Simulation summary

| Compound | Symmetry | System | expt. | Theory | Remark | Result |
|---|---|---|---|---|---|---|
| ZrMoSe4 | - | sheet, uniaxial strain εyy = +1%, y in-plane and ⊥ shortest lattice vector | - | DFT (PBEsol) | doubtful: the cell may not be fully relaxed | work function 5.67 eV |
| ordered MgSe0.75S1.25 | P1 | - | - | r2SCAN meta-GGA | - | calculated band gap 0.76 eV |
| Nb2HfMoS4Se4 | - | sheet | - | DFT (PBE) | - | calculated smallest direct gap 0.193 eV |
| Y2O2Se | I4/mmm | - | - | DFT (PBEsol) | - | formation energy -3.17 eV/atom |
| ordered ZnSe0.5Te0.5 | P3m1 | uniaxial strain ε = +1% along [0001] | - | DFT (PBE) | - | energy relative to the unstrained cell 0.567 meV/atom; uniaxial stress, positive in tension 0.833 GPa |
| Ti4CN3 | Pmmm | - | - | PET-MAD-S 1.6 (machine-learned potential) | without LO-TO splitting | highest zone-center phonon frequency 620 cm-1 |
| CoHf2 | Fm-3m | - | - | DFT (PBEsol) | - | volume 19.0 Å³/atom |
| Zr2Si3C3Sn2 | R3m | lattice fixed to that of Pb2Si3C3Sn2 | - | DFT-LDA | - | density of states within about 0.2 eV of the Fermi level 0.518 states/eV per atom |
| HgCl | I4/mmm | - | - | LDA (VWN) | - | mean electron effective mass 0.57 m_e |
| Zr5CN4 | C2/m | +3% (100) biaxial strain | - | MACE-MPA-0 (machine-learned potential) | - | energy relative to the unstrained cell 31.39 meV/atom; mean in-plane stress, positive in tension 12.81 GPa |
| ordered WS1.25Se0.75 | Cm | ordered, space group Cm, 35% unlike pairs | - | PBE+D3(BJ) | - | energy relative to the Cm order with 50% unlike pairs 5.740 meV/atom |
| InBNP | P-6m2 | - | - | rev-vdW-DF2 | - | volume 17.3 Å³/atom |
| CaBe2Ge2-type SrPt2As2 | - | uniaxial strain ε = -1.5% along [100] | - | DFT (PBE) | doubtful: the k-mesh, or the interpolation on it, may be too coarse | density of states within about 0.2 eV of the Fermi level 0.616 states/eV per atom |
| ordered NiP0.5As0.5 | C2/m | +0.8% (100) biaxial strain | - | SevenNet-l3i5 (machine-learned potential) | - | volume 13.5 Å³/atom |
| Bi2Pd | I4/mmm | - | - | r2SCAN+rVV10 | doubtful: it includes the strain energy of another functional's geometry | energy relative to the C2/m structure 43.07 meV/atom |
| InGaS3 | R3c | +1.5% (0001) biaxial strain | - | r2SCAN meta-GGA | without LO-TO splitting | highest zone-center phonon frequency 345 cm-1 |
| ordered Al2Se1.5Te1.5 | P2/m | - | - | DFT-LDA | - | volume 24.0 Å³/atom |
| CrCl3 | - | sheet | - | PW91 | - | calculated band gap 1.78 eV |
| BN | F-43m | uniaxial strain ε = -1.2% along [110] | unstrained BN (F-43m): static permittivity = 7.1 (300 K, infrared reflectivity) | DFT (PBE) | - | static dielectric constant 6.9 |
| InGa2P3 | I-4m2 | - | - | DFT (PBEsol) | - | lattice constant a 3.938 Å; lattice constant c 16.83 Å; density 4.417 g/cm³; mean distance to the nearest neighbour 2.394 Å; shortest distance from Ga to its first shell of neighbours 2.368 Å; longest distance from Ga to its first shell of neighbours 2.377 Å |
| Hf2ZrSi3N8 | P1 | - | - | DFT (PBE) | - | hole mass (harmonic mean over directions) 1.551 m_e |
| Y2InN3 | P-3m1 | - | - | PW91 | - | elastic constant C33 288.6 GPa; elastic constant C44 70.34 GPa; Poisson's ratio (Hill average) 0.265; longitudinal speed of sound in a polycrystal 6.417 km/s; transverse speed of sound in a polycrystal 3.628 km/s; elastic Debye temperature 495.4 K |
| MnIr3 | P6_3/mmc | - | - | DFT (PBEsol) | not the ground state | net magnetic moment 0.40 μB/atom |
| MgCdZnO3 | P3m1 | - | - | MACE-MPA-0 (machine-learned potential) | without LO-TO splitting | highest zone-center phonon frequency 568 cm-1 |